Crystal; Space group; System; Method; Vacuum work function [eV]; measured
Cu₃P; P6₃/mmc, no. 194; (11-22) surface plane; r²SCAN+rVV10; 4.63; Cu3P (P63cm): work function = 5.2 eV (photoelectron yield spectroscopy)